How well do first-principles methods describe PuOs2 (P63/mmc)?

Lattice constant a: calculated: PBEsol 5.278 Å | measured: 5.337 Å (X-ray diffraction); 5.34 Å (MgZn2 type); 5.326 Å (MgZn2 type)
Density: calculated: PBEsol 19.96 g/cm³; r2SCAN 19.2 g/cm³ | measured: 19.2 g/cm³ (MgZn2 type, X-ray)
Lattice constant c: calculated: PBEsol 8.593 Å | measured: 8.683 Å (MgZn2 type); 8.665 Å (MgZn2 type)